Simulation summary

Q: What does GGA-PBEsol give for Cs2PbGeI6 [P4/m]?
A: The calculated band gap is 1.0 eV.

Q: What does GGA-PBE give for Bi3AsAl4O12 [R3m]?
A: The calculated band gap is 2.7 eV.

Q: What does GGA-PBE give for Ga5AlSb6 [C222]?
A: The calculated band gap is 0.0 eV.

Q: What does HSE06@PBE give for a two-dimensional crystal of Sb2SeTe2 [R3m] (1L)?
A: The calculated band gap is 1.2 eV.
As measured, bulk Sb2SeTe2 (R-3m) has a band gap of 0.34 eV (296 K, optical transmission).